{"compound": "Cr7Ge", "space_group": "Pm-3", "method": "HISS", "computed band gap E_g [eV]": 0.00}
{"compound": "Zr6Al2GaC3", "space_group": "C2/m", "system": "ε_biax = -3% in the (001) plane", "method": "r2SCAN+SOC", "computed band gap E_g [eV]": 0.00}
{"compound": "Nb2IrPt5", "space_group": "I4/mmm", "method": "HISS", "computed band gap E_g [eV]": 0.00}
{"compound": "Au3GaSb2", "space_group": "I4/mmm", "system": "on the lattice of Au3InSb2", "method": "PBEsol", "computed band gap E_g [eV]": 0.00}
{"compound": "Nb4VC2N3", "space_group": "P-6m2", "method": "AM05", "computed band gap E_g [eV]": 0.00}
{"compound": "BaAg2Si2", "space_group": "I4/mmm", "method": "HISS", "computed band gap E_g [eV]": 0.00}
{"compound": "W5Ti3", "space_group": "Pm", "method": "HSE06", "computed band gap E_g [eV]": 0.00}
{"compound": "ordered ZnS0.5Se0.5", "space_group": "P-4m2", "method": "rSCAN", "computed band gap E_g [eV]": 2.16}
{"compound": "Cd2Mg2S3Se", "space_group": "Pmm2", "method": "HSE06", "computed band gap E_g [eV]": 2.81}
{"compound": "ZrPd2Au", "space_group": "I4/mmm", "system": "under an applied pressure of 10 GPa", "method": "HSE06", "computed band gap E_g [eV]": 0.00}
{"compound": "AsSeCl", "space_group": "C2/m", "method": "HSE06+D3(BJ)", "computed band gap E_g [eV]": 1.52}
{"compound": "Pb3Si4Ge", "space_group": "Pm", "method": "PBEsol", "computed band gap E_g [eV]": 0.00}
{"compound": "ordered GaP0.4As0.6", "space_group": "I-4m2", "method": "HSE06", "computed band gap E_g [eV]": 1.91, "observed": "GaP0.4As0.6 (alloy, F-43m): band gap 1.91 eV (300 K)"}
{"compound": "MgZnGeO4", "space_group": "Imma", "method": "DD-r2SCANH+SOC", "computed band gap E_g [eV]": 5.58}
{"compound": "Rb2AgCl7", "space_group": "I4/mmm", "method": "TM", "computed band gap E_g [eV]": 0.86}
{"compound": "BaAg2TiF8", "space_group": "P2/m", "system": "ε_biax = +1.5% in the (100) plane", "method": "TASK", "computed band gap E_g [eV]": 2.54}